LuRhIn (Pnma): theory against experiment

Volume: calculated: DFT (PBE) 20.78 Å³/atom; DFT (r2SCAN) 20.26 Å³/atom | measured: 20.16 Å³/atom (diffraction)